{"formula": "TiCu", "sg": "R-3m", "xc": "PET-MAD-S 1.6 (machine-learned potential)", "mean atomic volume [Å^3/atom]": 14, "observed": "TiCu (P4/mmm): volume = 14.08 Å³/atom (diffraction)"}
{"formula": "LiPSe2", "sg": "Cc", "case": "+2.4% biaxial strain in the (100) plane, other dimensions held", "xc": "GW (G0W0@PBE)", "calculated energy band gap [eV]": 1.9}